compound  symmetry  system  functional  remark  result  measured
FeSbSe  P2₁/c, monoclinic  (100) surface plane, slab thickness = 11.3 Å  r2SCAN  doubtful: the gap is so narrow that the bands may be crossed or inverted  theoretical lowest direct band-gap energy E_dir 0.200 eV  -
Sr₂MgSb₂  Cmc2₁, orthorhombic  (010) surface plane, slab thickness = 8.8 Å  HSEsol  -  theoretical lowest direct band-gap energy E_dir 1.342 eV  -
CdInSbS  R3m, rhombohedral  (11-20) surface plane, slab thickness = 11.0 Å  r2SCAN+SOC  -  theoretical lowest direct band-gap energy E_dir 1.118 eV  -
Ca₂BiF  P4/nmm, tetragonal  -  HSEsol+SOC  -  theoretical lowest direct band-gap energy E_dir 1.109 eV; reciprocal of the direction-averaged inverse hole effective mass 0.256 m_0  -
Cd₂HgS₂Se  Cmc2₁, orthorhombic  -  r2SCAN+SOC  -  theoretical lowest direct band-gap energy E_dir 0.792 eV  -
CaZnO₂  P3₁21, trigonal  (10-10) surface plane, slab thickness = 11.0 Å  HISS  -  theoretical lowest direct band-gap energy E_dir 4.512 eV  -
BaTiV₂O₈  C2/m, monoclinic  (110) surface plane, slab thickness = 4.7 Å  HSE06  -  theoretical lowest direct band-gap energy E_dir 4.146 eV  -
ScTeI  Pmmn  sheet, 1 layer  HSE06+D3  -  theoretical lowest direct band-gap energy E_dir 1.601 eV; reciprocal of the direction-averaged inverse hole effective mass 0.258 m_0  -
GeSe  Imm2  (100) surface, 11.3 Å film  MS-PBEl  -  theoretical lowest direct band-gap energy E_dir 1.025 eV  bulk GeSe (Pnma): smallest direct gap 1.15 eV (single crystal, room-temperature absorption)
SrGaTaO₅  C2/c, monoclinic  (110) surface plane, slab thickness = 10.4 Å  N12-SX  -  theoretical lowest direct band-gap energy E_dir 5.544 eV  -
Cs₃CoH₆  Fm-3m, cubic  (110) surface plane, slab thickness = 12.4 Å  HSE06  -  theoretical lowest direct band-gap energy E_dir 2.762 eV  -
ZrSnS4  P21/m  -  TASK  -  theoretical lowest direct band-gap energy E_dir 2.219 eV  -
BaSO4  Pnma  (001) surface, 3.6 Å film  LDA  -  theoretical lowest direct band-gap energy E_dir 4.700 eV  -
ordered Ge₀.₇₅Si₀.₂₅  Pmm2, orthorhombic  (010) surface plane, 19.5 Å slab, dangling bonds saturated with H  HSE06  -  theoretical lowest direct band-gap energy E_dir 0.845 eV  -
CaAuBiSe₃  P2₁/m, monoclinic  (010) surface plane, slab thickness = 4.0 Å  GW (G0W0@PBEsol)  -  theoretical lowest direct band-gap energy E_dir 2.766 eV  -
HfZrS₂Se₂  P2₁/m, monoclinic  ultrathin sheet, 4 monolayers  HSE06+D3  -  theoretical lowest direct band-gap energy E_dir 1.450 eV  -
Cd₃SSe₂  P6₃mc, hexagonal  (10-10) surface plane, slab thickness = 11.0 Å  HSE06  -  theoretical lowest direct band-gap energy E_dir 2.044 eV  -
MgAg2GeS4  I-4  (100) surface, 5.6 Å film  HISS  -  theoretical lowest direct band-gap energy E_dir 3.331 eV  -
Ga₃N₂P  Cmc2₁, orthorhombic  -  HISS  -  theoretical lowest direct band-gap energy E_dir 3.571 eV  -
Cs₂NaScH₆  -  slab cut parallel to the (110) plane, approximately 9 Å thick, with F on the outermost H sites  HSEsol  -  theoretical lowest direct band-gap energy E_dir 4.097 eV  -
Y₂SSeH₂  P-3m1, trigonal  (11-20) surface plane, slab thickness = 5.6 Å  SG4  -  theoretical lowest direct band-gap energy E_dir 1.638 eV  -
SrHfP₂  R3m, rhombohedral  (11-20) surface plane, slab thickness = 5.7 Å  r2SCAN+SOC  -  theoretical lowest direct band-gap energy E_dir 0.284 eV  -
KIrS₂  R-3m, rhombohedral  (11-20) surface plane, slab thickness = 7.4 Å  optB86b-vdW  -  theoretical lowest direct band-gap energy E_dir 0.515 eV  -
Rb₂LiAlF₆  P-3m1, trigonal  -  HSE06  -  theoretical lowest direct band-gap energy E_dir 9.125 eV  -
MgCd₄Se₂Te₃  R3m, rhombohedral  -  HSE06  -  theoretical lowest direct band-gap energy E_dir 1.191 eV  -
SnGe₄Se₄Te  R3m, rhombohedral  (11-20) surface plane, slab thickness = 6.0 Å  PBEsol  -  theoretical lowest direct band-gap energy E_dir 0.596 eV  -
lithium aluminum selenide  Pna2₁, orthorhombic  (010) surface plane, slab thickness = 16.5 Å  HSEsol  -  theoretical lowest direct band-gap energy E_dir 3.940 eV  bulk LiAlSe2 (Pna21): band gap 3.6 eV (powder, optical band gap)
InAl₂B₂As₅  Cm, monoclinic  -  HSE06  -  theoretical lowest direct band-gap energy E_dir 0.813 eV  -
bismuth indate  Pna2₁, orthorhombic  (100) surface plane, slab thickness = 11.9 Å  HSEsol  -  theoretical lowest direct band-gap energy E_dir 3.623 eV  -
CuBiSF2  Cmcm  -  HISS+SOC  -  theoretical lowest direct band-gap energy E_dir 3.353 eV  -
Ag₂HgGeSe₂Te₂  Fmm2, orthorhombic  -  HSE06  -  theoretical lowest direct band-gap energy E_dir 0.257 eV  -
CaNiO3  R-3c  (11-20) surface, 5.3 Å film  HSE06  -  theoretical lowest direct band-gap energy E_dir 1.292 eV  -